{"compound": "Sb2AsS2", "space_group": "C2/m", "method": "r2SCAN+rVV10", "theoretical least direct gap [eV]": 0.55, "theoretical band gap with spin-orbit coupling [eV]": 0.32}
{"compound": "SrNd2Si2Se8", "space_group": "Cc", "system": "no spin", "method": "r2SCAN+rVV10", "remark": "4f levels left out", "theoretical least direct gap [eV]": 2.44}
{"compound": "cubic Li3VSe4", "space_group": "P-43m", "method": "hybrid DFT (HSE06)", "theoretical least direct gap [eV]": 2.72}
{"compound": "rhombohedral potassium metathioborate", "space_group": "R-3c", "method": "hybrid DFT (HSE06)", "theoretical least direct gap [eV]": 3.76}
{"compound": "tetragonal CaDy2S4", "space_group": "I-42d", "method": "hybrid DFT (HSE06)", "remark": "4f levels left out", "theoretical least direct gap [eV]": 3.07, "theoretical band gap with spin-orbit coupling [eV]": 2.99}
{"compound": "tetragonal AgIn2AsTe2", "space_group": "I-4m2", "method": "hybrid DFT (HSE06)", "theoretical least direct gap [eV]": 0.52}
{"compound": "defect chalcopyrite cadmium gallium telluride", "space_group": "I-4", "method": "hybrid DFT (HSE06)", "theoretical least direct gap [eV]": 1.95, "theoretical band gap with spin-orbit coupling [eV]": 1.63, "density [g/cm³]": 5.49, "energy above competing phases [meV/atom]": -17, "observed": "density 5.771 g/cm³ (X-ray diffraction)"}
{"compound": "SiSe2", "space_group": "I-42d", "method": "hybrid DFT (HSE06)", "theoretical least direct gap [eV]": 3.51}
{"compound": "2H-molybdenum diselenide", "method": "r2SCAN+rVV10", "theoretical least direct gap [eV]": 1.54, "observed": "smallest direct gap 1.47 eV (single crystal, optical absorption)"}
{"compound": "cubic MgHg3Se4", "space_group": "P-43m", "method": "hybrid DFT (HSE06)", "theoretical least direct gap [eV]": 0.76}
{"compound": "cubic La2Pd2O7", "space_group": "Fd-3m", "method": "hybrid DFT (HSE06)", "theoretical least direct gap [eV]": 2.53, "theoretical band gap with spin-orbit coupling [eV]": 2.03}
{"compound": "tetragonal GaGe2As", "space_group": "I-42d", "method": "hybrid DFT (HSE06)", "theoretical least direct gap [eV]": 0.64}
{"compound": "Ruddlesden–Popper Sr3Sn2O7", "space_group": "Cmc21", "method": "DFT (r2SCAN)", "theoretical least direct gap [eV]": 3.28}
{"compound": "GeS", "space_group": "Cmcm", "method": "hybrid DFT (HSE06)", "theoretical least direct gap [eV]": 0.71, "observed": "GeS (Pnma): smallest direct gap 1.59 eV (single crystal, 295 K, photoreflectance)"}
{"compound": "tetragonal Cu2BeGeTe4", "space_group": "I-4", "method": "r2SCANh", "theoretical least direct gap [eV]": 1.04, "density [g/cm³]": 5.85, "energy above competing phases [meV/atom]": -3}
{"compound": "monoclinic Li4Zn(PO4)2", "space_group": "P21/c", "method": "r2SCAN+U", "theoretical least direct gap [eV]": 5.53}